First-principles data

N-phase NaNbO3, substitutional Cd impurity at the Na site, substitution level 1/8 by r2SCAN → theoretical maximum gap around the Fermi energy 2.754 eV, theoretical energy of the lowest unoccupied state relative to the highest occupied state 0.000 eV; vs lab value: undoped NaNbO3 (orthorhombic perovskite, Pbcm): band gap = 3.45 eV
wurtzite-derived Mg2PN3, substitutional Cd impurity at the P site, dopant: Cd, 25% by HSE06 → theoretical maximum gap around the Fermi energy 2.597 eV, theoretical energy of the lowest unoccupied state relative to the highest occupied state 0.000 eV, total magnetization of the cell 3 μ_B, maximum spin magnetic moment on a single atom 0.620 μ_B; vs lab value: undoped Mg2PN3 (Cmc21): band gap = 5.0 eV (powder, diffuse reflectance)